compound & symmetry & system & method & remark & result & lab value \\
\hline
rhombohedral Hf8C5 & R-3m & neutral H interstitial defect, 26-atom cell & PBE & doubtful: the average over energy may be far from the value at the Fermi level itself, and can even change the other way & density of states within about 0.4 eV of the Fermi level 0.375 states/eV per atom & - \\
ZrO2 & P42/nmc & (100) surface, 7.2 Å film & PBEsol & - & electron affinity 2.60 eV & ZrO2 (phase not stated): electron affinity 2.5 eV \\
Ga2CS & Cm & neutral C vacancy, under +3.6% of biaxial strain in the (10-10) plane (on the ordered crystal's own axes), 32-atom cell & HSE06@PBE & - & calculated widest gap near the Fermi level 0.986 eV; calculated gap between filled and empty levels 0.535 eV & - \\
cristobalite silica & P41212 & (0 0 1) surface, 8.8 Å film & PBE+D3(BJ) & doubtful: it includes the strain energy of another functional's geometry & surface energy 2.06 J/m2 & SiO2 (phase not stated): mean surface energy 0.287 J/m² \\
monoclinic Co6Pd & C2/m & (1 0 0) surface, 11.7 Å film & PBEsol & - & density of states within about 0.2 eV of the Fermi level 1.184 states/eV per atom; spin polarisation near the Fermi level -78.86 %; largest spin moment on one atom 1.967 μB & - \\
GaTe (gallium telluride) & - & two-dimensional structure & PBE+D3(BJ) & - & electron affinity 3.87 eV & - \\
Sb4Se5S & Pmn21 & sheet, 2 layers & PBE+D3(BJ) & - & calculated band gap 0.85 eV & - \\
MgCdHg2Br8 & - & two-dimensional structure & PBE & - & electron affinity 4.93 eV & - \\
rhombohedral ScGeBiTe4 & R3m & - & rev-vdW-DF2 & - & bulk modulus 36 GPa & - \\
A15 Ti3Ir & Pm-3n & neutral Ti-on-Ir antisite, 32-atom cell & LAK & doubtful: the average over energy may be far from the value at the Fermi level itself, and can even change the other way & density of states within about 0.4 eV of the Fermi level 1.192 states/eV per atom & - \\
monoclinic CuInSeS & Cc & - & PET-OMat-S (machine-learned potential) & - & bulk modulus 58 GPa & - \\
HfZrTiN3 & Imm2 & (010) surface, 4.4 Å film & PBEsol & - & work function 2.74 eV & - \\
Si3Ge2Sn & P3m1 & neutral Ge-on-Sn antisite, 24-atom cell, from the pure elements & PET-OMat-S (machine-learned potential) & - & formation energy -0.35 eV & - \\
tetragonal Mn2CoNi & P4/mmm & (1 1 0) surface, 8.1 Å film & PBEsol & - & mean distance to the nearest neighbour 2.389 Å; distance between the film's outermost nuclei 6.111 Å; shortest distance between two atoms 2.312 Å & - \\
hexagonal AlHfN2F & P-6m2 & (11-20) surface, 11.6 Å film & optB88-vdW & - & electron affinity 3.75 eV & - \\
rock-salt HfC & Fm-3m & (001) surface, 9.3 Å film & r2SCAN & doubtful: it includes the strain energy of another functional's geometry & surface energy 1.93 J/m2 & HfC (phase not stated): mean surface energy 1.825 J/m² (1773 K, multiphase equilibrium) \\
cubic TiFeCo2 & Fm-3m & - & MACE-MPA-0 (machine-learned potential) & - & shear modulus (Hill average) 50.99 GPa; Young's modulus (Hill average) 139.6 GPa; highest zone-centre vibration of the computed cell 249.2 cm⁻¹; Poisson's ratio (Hill average) 0.369; longitudinal speed of sound in a polycrystal 5.730 km/s; transverse speed of sound in a polycrystal 2.609 km/s & - \\
cubic Fe (iron) & Fm-3m & (1 1 1) surface, 5.9 Å film & PBE & doubtful: it includes the strain energy of another functional's geometry & surface energy 2.68 J/m2 & Fe (δ, Im-3m): mean surface energy 2.08 J/m² (polycrystal) \\
hexagonal HfWN2 & P-6m2 & (11-20) surface, 4.4 Å film & PBE & - & density of states within about 0.2 eV of the Fermi level 0.618 states/eV per atom & - \\
fluorite-type cobalt disilicide & Fm-3m & (1 1 0) surface, 9.4 Å film & RPBE & - & work function 4.62 eV & CoSi2 (Fm-3m): work function 4.77 eV (photoemission in ultrahigh vacuum) \\
orthorhombic Au4In7Sb & Amm2 & neutral Au on the In site (site 3 of 5), 24-atom cell, from the pure elements & LAK & doubtful: it includes the strain energy of another functional's geometry & formation energy 0.05 eV & - \\
orthorhombic Zn3CdSe2STe & Pmm2 & - & PBE & - & energy of mixing from Cd4Se2STe and Zn4Se2STe in the Pmm2 structure -0.689 meV/atom & - \\
tetragonal Pt2Si (diplatinum silicide) & I4/mmm & (1 0 0) surface, 7.9 Å film & PBE & doubtful: it includes the strain energy of another functional's geometry & surface energy 1.61 J/m2 & - \\
monoclinic SnPtS2Se2 & P2/m & two-dimensional structure, 2 layers & r²SCAN+rVV10 & - & electron affinity 4.85 eV & - \\